According to DFT (PBEsol), ordered In0.2Al0.8N (space group I-4) has an atomic volume of 11.3 Å³ per atom.
According to DFT (PBEsol), MgRbSbBr6 (space group P312) has an elastic constant C33 of 11.47 GPa, an elastic constant C44 of 5.44 GPa, a ν (Hill average) of 0.328, a longitudinal wave speed cL in a polycrystal of 2.324 km s⁻¹, an isotropic aggregate VS of 1.176 km s⁻¹ and an elastic Debye temperature θD of 118.5 K.
At the PBEsol+DMFT level, TiAu2 (space group I4/mmm) (+2.4% uniaxial strain along [100], other dimensions held) shows a maximum PM-phase persistent d-shell moment of 0.439 μ_B, a highest instantaneous on-site magnetic moment of the d electrons of 1.692 μ_B and a quasiparticle mass renormalisation of 1.507.
In experiments on unstrained Cu3N (Pm-3m), the volume is 13.87 Å³/atom (diffraction). At the rev-vdW-DF2 level, cubic cuprous nitride (biaxially strained by +2.4% in the (110) plane) shows an atomic volume of 14.4 Å³ per atom.
According to DFT (PBEsol), W5Ta (space group Cmmm) has a volumetric mass density of 19.10 g/cm^3, a mean nearest-neighbor separation of 2.737 angstrom, an a of 4.487 angstrom, a length of lattice vector b of 9.517 angstrom, a c-axis lattice parameter of 4.480 angstrom and an avg. NN distance at the W site (8 neighbors) of 2.745 angstrom.
At the rVV10 level, CaPS3 (space group R-3) shows a bulk modulus B of 27 GPa.
At the rSCAN level, VNb2Zr2N5 (space group P3m1) shows an electronic DOS in a window of about ±0.2 eV centered on the Fermi energy of 0.352 states/eV per atom.
According to hybrid DFT (HSE06), AuTa (space group Cmme) has a lowest zone-center optical phonon frequency (negative if imaginary) of 39.06 cm-1.
At the DFT (r2SCAN) level, Zn3BeS4 (space group P-43m) shows an electron effective mass m* of 0.25 mₑ.
According to DFT (r2SCAN), RbPBr6 (space group C2/m) (biaxially strained by +1.5% in the (001) plane) has an atomic volume of 35.5 Å³ per atom.
Experiment gives Ba2SnO4 (I4/mmm) a density of 6.4 g/cm³ (nanostructure, experimental, nanocrystalline powder, hydrostatic in toluene). Experiment gives unstrained Ba2SnO4 (I4/mmm) a = 4.146, c = 13.29 Å (powder X-ray diffraction). At the DFT (r2SCAN) level, Ruddlesden-Popper dibarium stannate (+3% [100] uniaxial strain) shows a c-axis lattice parameter of 13.20 angstrom, a volumetric mass density of 6.482 g/cm^3, a mean nearest-neighbor separation of 2.233 angstrom, a shortest center-to-vertex distance in the Sn coordination polyhedron of 2.059 angstrom, a d_max from Sn to its first coordination shell of 2.143 angstrom and an average strain perpendicular to the loading direction of -0.668 %.
At the DFT (r2SCAN) level, Ba4LiZn3Ge4 (space group I-42m) shows an electronic DOS in a window of about ±0.4 eV centered on the Fermi energy of 0.333 states/eV per atom.
According to DFT-LDA, Mg4GeSe3S2 (space group Cm) (remark: doubtful: it includes the strain energy of another functional's geometry) has a formation energy per atom of -1.16 eV atom⁻¹.
At the PET-OMAD-S (machine-learned potential) level, Pb3CdTe4 (space group Pmmm) (+2% biaxial strain in the (001) plane) (remark: without LO-TO splitting) shows a maximum zone-center phonon frequency (no LO-TO splitting) of 115 cm-1.
According to r2SCAN+rVV10, ScSbNi2O6 (space group R3) (-1% biaxial strain in the (11-20) plane) (remark: not the ground state) has a net magnetic moment μ of 0.40 μB per atom.
At the PET-MAD-S 1.6 (machine-learned potential) level, TiHf3CN3 (space group Immm) (remark: without LO-TO splitting) shows a maximum zone-center phonon frequency (no LO-TO splitting) of 638 cm-1.
According to DFT (r2SCAN), BiSrBaSbO6 (space group Cm) has an atomic volume of 15.3 Å³ per atom.
At the rMS-RPBEl level, TiAg2Cs2Se4 (space group C222) shows a formation energy per atom of -0.93 eV atom⁻¹.
At the PET-OMat-S (machine-learned potential) level, TeSe2 (space group P4_12_12) shows a formation energy per atom of 0.09 eV atom⁻¹.
Experimentally, In6P5Sb (alloy, F-43m) has a band gap of 1.03 eV (film, 10 K, fit to optical absorption spectrum). At the revM11 level, In6P5Sb (space group P3m1) shows a calculated lowest direct band-gap energy E_dir of 4.087 eV.
At the DFT (PBEsol) level, Cd2SrRb2O4 (space group C2/m) (remark: doubtful) shows a hole eff. mass (directional harmonic avg.) of 1.432 mₑ.
At the r2SCAN-L level, MoVSi2C4 (space group P3m1) shows a calculated bandgap of 0.00 eV.
According to PET-OMat-S (machine-learned potential), TaTi (space group P2_1/m) has a formation energy per atom of 0.05 eV atom⁻¹.
According to DFT (PBEsol), Tl4Sr2BaO9 (space group R32) (remark: without LO-TO splitting) has a maximum zone-center phonon frequency (no LO-TO splitting) of 547 cm-1.